[r²SCAN+rVV10] cubic K2TeBr6 (Fm-3m): volume per atom = 33.3 A^3/atom [expt.: volume = 34.47 Å³/atom (diffraction)]
[r²SCAN+U] rhombohedral Co1 Mn1 O3 (R3c): volume per atom = 9.6 A^3/atom